Compound; Symmetry; System; Functional; Remark; Result; experiment
AlTa; I4_1/amd; -; HSE06 hybrid DFT; -; "density of states within about 0.2 eV of the Fermi energy 0.444 states/eV per atom; mean magnitude of the group velocity on the Fermi surface 6.108 10⁵ m/s"; -
Ta8Si3Ge; P422; -; r2SCAN meta-GGA; -; density of states within about 0.4 eV of the Fermi energy 0.547 states/eV per atom; -
GeO2Sr; Pmmn; -; r2SCAN meta-GGA; -; "ρ 4.103 g/cm³; avg. NN distance r_NN 1.956 Å; a-axis length 3.780 Å; b 5.972 Å; c lattice constant 6.894 Å; average of the 2 shortest interatomic distances from the Ge site 1.768 Å"; -
SrCO3; R3m; -; AFQMC; -; E_coh 5.916 eV atom⁻¹; -
AlSeSi; R-3m; -; DFT-LDA; -; lowest optical phonon frequency at Γ (imaginary shown as negative) 53.90 cm-1; -
CaCd2Cs2S4; C2/m; -; r2SCAN meta-GGA; -; ε_s 10.7; -
Sr2LaSbO6; C2/m; -; MACE-MPA-0 (machine-learned potential); without LO-TO splitting; ω_max(Γ) 675 cm-1; -
Al3As3B4Sb4; R3m; -; r2SCAN meta-GGA; -; V/N 20.4 Å³/atom; -
Ti7Au; P4/mmm; -; PET-OMAD-S (machine-learned potential); doubtful: it relaxed to a cell whose proportions differ from the given one's by over 8%; lowest optical phonon frequency at Γ (imaginary shown as negative) 72.99 cm-1; -
Al6As3PSb2; P-4m2; -; r2SCAN meta-GGA; -; hole conductivity effective mass (directional harmonic mean) 0.265 m_e; -
MgGeO3; R32; -; r2SCAN meta-GGA; doubtful; hole conductivity effective mass (directional harmonic mean) 2.597 m_e; -
Hf2Mo3Cr; R-3m; -; HSE06 hybrid DFT; -; calculated band gap 0.00 eV; -
InN (indium mononitride); F-43m; -1% uniaxial strain along [110]; r2SCAN meta-GGA; -; V/N 15.6 Å³/atom; unstrained InN (P63mc): volume = 15.39 Å³/atom (diffraction)
GeLi2Se3; Cc; -; MACE-MPA-0 (machine-learned potential); without LO-TO splitting; ω_max(Γ) 358 cm-1; -
As4B3Ga; R3m; at 10 GPa; HSE12; doubtful; calculated band gap 0.34 eV; -
NbPt3; Pm-3m; -; PET-OMat-S (machine-learned potential); -; V/N 16.0 Å³/atom; NbPt3 (P21/m): volume = 15.35 Å³/atom (diffraction)